Simulation summary

Q: What does DFT (LDA) give for GeWO5 (Pmma) (+1.5% axial strain along [100] at fixed cross-section)?
A: The energy relative to the unstrained cell is 3.144 meV/atom and the uniaxial stress, positive in tension is 6.156 GPa.

Task: estimate the DFT-PBEsol result for Ba4HfZr3O12 (Im-3m).
Answer: calculated band gap 3.24 eV

Task: estimate the MACE-MPA-0 (machine-learned potential) result for Ga3In2N5 (R-3m).
Answer: elastic constant C44 92.51 GPa, Poisson's ratio (Hill average) 0.283, longitudinal speed of sound in a polycrystal 6.404 km/s, transverse speed of sound in a polycrystal 3.525 km/s and elastic Debye temperature 526.2 K

Task: estimate the RPBE result for FeCoNi (P3m1).
Answer: magnetic moment 1.63 μB/atom
Experiment gives Fe0.333Co0.333Ni0.333 (alloy, Fm-3m) a saturation moment per atom of 1.702 μB (5 K, SQUID magnetometry).

Task: estimate the PET-OMat-S (machine-learned potential) result for Mn3FeNi4 (P4/mmm).
Answer: volume 12.0 Å³/atom

Q: What does DFT-PBEsol give for Hf3ZrO8 (P-42m)?
A: The calculated band gap is 4.34 eV.

Task: estimate the rev-vdW-DF2 result for CdSn3Se4 (P4mm).
Answer: density 6.042 g/cm³, mean distance to the nearest neighbour 2.795 Å, lattice constant a 7.382 Å, lattice constant c 3.956 Å and mean distance from the Se site to its 4 nearest neighbours 2.876 Å

Task: estimate the PET-OMat-S (machine-learned potential) result for HgZn5Se2Te4 (P3m1).
Answer: elastic constant C44 17.01 GPa, Poisson's ratio (Hill average) 0.301, longitudinal speed of sound in a polycrystal 3.495 km/s, transverse speed of sound in a polycrystal 1.866 km/s and elastic Debye temperature 202.6 K

Q: What does DFT (LDA) give for europium selenide (Fm-3m) (in the EuS lattice)?
A: The mean Fermi velocity is 1.869 10⁵ m/s and the largest spin moment on one atom is 6.662 μB.
When unstrained EuSe (NaCl type, Fm-3m) is measured, the ordered moment is 6.96 μB (for Eu, extrapolated to 0 K).

Task: estimate the revPBE result for CdMnO2 (R-3m) (under biaxial strain of +2.25% in the (0001) plane) (remark: not the ground state; doubtful).
Answer: density of states within about 0.2 eV of the Fermi level 0.134 states/eV per atom and spin polarisation near the Fermi level 85.18 %

Q: What does DFT-PBE give for BaMn3Ni6P5 (P6_3/mmc)?
A: The largest spin moment on one atom is 0.000 μB.

Task: estimate the MACE-MPA-0 (machine-learned potential) result for Ba2Mn3As2O2 (I-4m2).
Answer: volume 21.0 Å³/atom

Task: estimate the HSE06@PBE result for CdZnGa4O8 (F-43m).
Answer: calculated band gap 3.32 eV

Q: What does GW (G0W0 from PBE) give for tetragonal BaTiO3 (P4mm) (-2% biaxial strain in the (001) plane)?
A: The calculated smallest direct gap is 4.089 eV.
In the lab, unstrained BaTiO3 (tetragonal, P4mm) shows a smallest direct gap of 3.05 eV (single crystal, 298 K, from k^2 extrapolation, optical absorption edge).

Q: What does DFT-PBEsol give for InGaSb2 (P3m1) (in the InAlSb2 lattice)?
A: The shear modulus (Hill average) is 23.91 GPa, the Young's modulus (Hill average) is 60.77 GPa, the elastic constant C11 is 77.47 GPa, the elastic constant C12 is 29.78 GPa, the elastic constant C13 is 21.96 GPa and the elastic constant C33 is 95.44 GPa.

Q: What does PET-OMat-S (machine-learned potential) give for La2BiScO6 (P4/mmm)?
A: The volume is 15.6 Å³/atom.